Calculated properties

A (001) slab of CoAl4 intermetallic (space group I4/m) (thickness t = 5.7 Å) was studied in optB88-vdW, where its WF equals 4.34 eV.

A (100) slab of VWN2 (vanadium tungsten nitride) (space group Imm2) (thickness t = 5.6 Å) was studied in r2SCAN+SOC, where its WF equals 4.57 eV.

Within DFT (PBEsol), a (001) slab of WMo2 intermetallic (space group Fmmm) (thickness t = 13.3 Å) is found to have a WF of 4.62 eV.

Within RPBE, a (010) slab of PtCuAl intermetallic (space group Ima2) (thickness t = 6.5 Å) is found to have a WF of 4.37 eV.

Within DFT-LDA, the (001) surface of rock-salt NbC (space group Fm-3m) (8.9 Å film) is found to have a WF of 3.92 eV. Measurements on NbC (Fm-3m) find a work function of 3.8 eV.

The (11-20) surface of W2Ag (space group P-3m1) (11.6 Å film) was studied in DFT (PBE), where its WF equals 4.91 eV.

Within PBE+D3(BJ), a sheet of ordered HfTe1.5S1.5 (space group Pm) (3-layer slab) (remark: doubtful) is found to have a WF of 4.67 eV.

Within DFT (PBEsol), a (10-10) slab of Ti2Ga intermetallic (space group P6_3/mmc) (thickness t = 3.9 Å) is found to have a WF of 4.01 eV.

A (11-20) slab of PdNi2 intermetallic (space group P-3m1) (thickness t = 3.9 Å) was studied in DFT (PBEsol), where its WF equals 4.72 eV.

A (101) slab of PdPb2 intermetallic (space group I4/mcm) (thickness t = 4.4 Å) was studied in DFT (PBEsol), where its WF equals 4.14 eV.

Within DFT (r2SCAN), a (010) slab of HfTiVN3 (hafnium titanium vanadium nitride) (space group Imm2) (thickness t = 4.4 Å) (remark: doubtful) is found to have a WF of 2.60 eV.

A sheet of hexagonal graphite (C) (4-layer slab) was studied in DFT (PBE), where its WF equals 4.13 eV. Measurements on C (graphene, P63/mmc) find a work function of 4.6 eV (monolayer).